Crystal & Space group & System & experimental value & Functional & Result \\
\hline
AuIn$_{31}$Te$_{16}$Se$_{32}$ & Cm & - & - & r²SCAN+rVV10 & theoretical band gap 0.28 eV \\
Hf2Mo3Si4 & Pnma & - & - & r2SCAN & volume 15.4 Å³/atom \\
Bi$_2$Sb$_2$Te$_3$Se$_3$ & R3m & - & - & r²SCAN+rVV10 & shear modulus 20 GPa; Young's modulus 50 GPa \\
Er$_2$MnIr$_3$ & P6$_3$/mmc & - & - & r2SCAN & formation energy -0.88 eV/atom \\
BiTaO4 & Pnna & - & BiTaO4 (phase not stated): band gap = 2.6 eV, density = 9.149 g/cm³ (from XRD lattice parameters); BiTaO4 (P-1): band gap = 3.06 eV (powder, UV-vis diffuse reflectance) & r²SCAN0 & theoretical least direct gap 5.65 eV; theoretical band gap with spin-orbit coupling 5.34 eV; density 9.21 g/cm³; energy above competing phases -43 meV/atom \\
Li$_2$MgPb & Fm$\bar{3}$m & - & - & r²SCAN+rVV10 & net magnetic moment 0.00 μB/atom \\
B1 BaTe & - & - & - & the study of doping limits (r²SCAN+rVV10, against HSE06's band edges) & n-type doping limit below the conduction-band bottom -1.39 eV; p-type doping limit above the valence-band top -0.41 eV \\
orthorhombic LaScO$_3$ & - & - & - & r2SCAN & electron self-trapping energy 0.13 eV; depth of the self-trapped electron's level 0.73 eV \\
Fe$_4$CoAl$_2$ & R$\bar{3}$m & - & - & r2SCAN & largest atomic moment 2.80 μB; magnetisation 1.54 T; size of the spin polarisation at Fermi level 50 %; lead of parallel spins over the best other order 8 meV per magnetic atom \\
chalcopyrite CdGeAs$_2$ & - & Ni$_\text{i}$ center & - & the study of a defect (r²SCAN, against HSE06's band edges) & defect's formation energy in mid-gap, under the growth that favours it 1.68 eV; interstitial's formation energy in mid-gap, from its element 1.21 eV \\
MgZn4O5 & Cmc21 & (510) surface & - & r2SCAN & surface energy 1.19 J/m2 \\
MgHgSeS & R3m & start: r²SCAN & - & G0W0 from r²SCAN & least direct gap by G0W0 from r2SCAN 1.48 eV; excess of the least direct gap over the band gap by G0W0 from r2SCAN 0.00 eV \\